Simulation summary

## tetragonal zinc fluoride, (001) facet, 6.3 Å thin film
r2SCAN results
mean distance to the nearest neighbour: 1.924 Å
distance between the film's outermost nuclei: 4.829 Å
shortest distance between two atoms: 1.879 Å

## monoclinic ordered Ta0.25Nb0.75C [C2/m, No. 12]
PBE results
density of states within about 0.4 eV of the Fermi level: 0.352 states/eV per atom

## Nb2O5 [Pmmn], (100) surface, 9.5 Å film
PBE0@PBE results
computed smallest direct gap: 4.870 eV
lab value: bulk Nb2O5 (orthorhombic, Pbam): band gap = 3.5 eV

## delta-hafnium nitride, (001) facet, 18.2 Å thin film
PBEsol results
work function: 2.38 eV
lab value: HfN (Fm-3m): work function = 3.7 eV

## HfSnO4 [Cmmm], (010) surface, 13.8 Å film
PBEsol results
ionization potential: 7.24 eV

## trigonal ordered In0.5Ga0.5N [P3m1, No. 156], (11-20) facet, 10.1 Å thin film
r²SCAN+D4 results
electron affinity: 4.49 eV

## boron nitride, Se on the N site in a sheet, 1 of 16 replaced
PBEsol results
remark: doubtful
ionization potential: 3.13 eV

## rhombohedral BiSbTe3 [R3m, No. 160], free-standing 2D crystal, 1 ML
HSE06 results
remark: doubtful
electron affinity: 4.21 eV

## trigonal TiSnS2Te2 [P3m1, No. 156], neutral S self-interstitial, pure-element reservoirs, 24-atom supercell
PBE+D3(BJ) results
formation energy: -0.06 eV

## GaSe [P-6m2], sheet, 4 layers
PBE+D3(BJ) results
ionization potential: 5.19 eV
lab value: GaSe (P-6m2): ionisation energy = 5.4 eV (ultraviolet photoemission in ultrahigh vacuum)

## zinc-blende SiGe [F-43m]
HSE06 results
computed band gap: 1.13 eV
lab value: Si0.5Ge0.5 (alloy, amorphous): optical gap = 1.43 eV (film, hydrogenated a-Si,Ge:H, about 50 at.% Ge, magnetron sputtered, Tauc plot)

## orthorhombic Fe3Co [Cmmm, No. 65], (010) facet, 4.0 Å thin film
PBEsol results
work function: 3.88 eV

## α-GeTe [R3m], (11-20) surface, 6.3 Å film
HSE06@PBE results
ionization potential: 5.22 eV

## orthorhombic magnesium germanium nitride [Pna2_1, No. 33], (100) facet, 11.0 Å thin film
LDA results
ionization potential: 4.93 eV

## GeSb2SeTe3 [R3m]
PBE results
remark: doubtful: the gap is so narrow that the bands may be inverted
hole mass (harmonic mean over directions): 0.074 m_e

## monoclinic ordered Mg0.5Zn0.5O [C2/m, No. 12], (010) facet, 4.6 Å thin film
LDA results
ionization potential: 4.82 eV

## cubic cadmium oxide [F-43m, No. 216], (110) facet, 7.3 Å thin film
HSE06 results
computed band gap: 1.75 eV
lab value: bulk CdO (phase not stated): band gap = 0.84 eV (100 K, indirect, thermoreflectance)

## MgGa2P2 [P63/mmc]
WC results
density of states within about 0.4 eV of the Fermi level: 0.083 states/eV per atom

## rhombohedral CdCrSe2 [R3m, No. 160], (11-20) facet, 6.2 Å thin film
PBEsol results
surface energy: 0.42 J/m²

## trigonal WMoSTe3 [P3m1, No. 156], neutral missing Te atom (site 1 of 3), biaxially strained by +2.4% in the (0001) plane (ordered-cell indices), supercell of 24 atoms
rev-vdW-DF2 results
mean outward shift of the defect site's first shell of neighbours: -0.203 Å
largest shift of a host atom: 0.251 Å

## trigonal Si6Ge5Sn [P3m1, No. 156], neutral missing Si atom (site 2 of 6), 36-site supercell
PBE results
computed gap between filled and empty levels: 0.000 eV

## LiCu2VS4 [P-42m]
PBEsol results
volume: 21.0 Å³ per atom

## ThSiO4 [I41/amd]
PBEsol results
formation energy: -3.46 eV per atom
lab value: formation enthalpy = -2144 kJ/mol, or -3.703 eV/atom (powder, 298 K, oxide melt solution calorimetry)

## orthorhombic RbTlGa2Se2Te2 [F222, No. 22]
PBEsol results
volume: 28.8 Å³ per atom